First-principles data

orthorhombic Pd5Ga3 (Cmmm, No. 65)
functional: r²SCAN
fraction of incident solar radiation absorbed by a flat surface: 39 %
quasi-static Q_LSPR (−ε_1/ε_2) at 633 nm: 0.11
spectral reflectance at 633 nm: 57 %
light transmittance τ_v of a layer of thickness 10 nm under daylight illumination: 22 %
polarization contrast in reflectance at 633 nm: 3 points
imaginary part of the interband dielectric function averaged over 800–2500 nm: 35.1

rhombohedral BaHfF6 (R-3, No. 148)
functional: r2SCAN, of the electrons alone, at long wavelengths
refraction index: 1.544
optical birefringence: 0.035

pilsenite (Bi4Te3)
functional: rev-vdW-DF2
V/N: 34.7 A^3/atom
expt.: volume 34.22 Å³/atom (diffraction)

tetragonal HfRe2O9 (P-4m2, No. 115)
functional: r2SCAN, of the electrons alone, at long wavelengths
refraction index: 1.757
optical birefringence: 0.084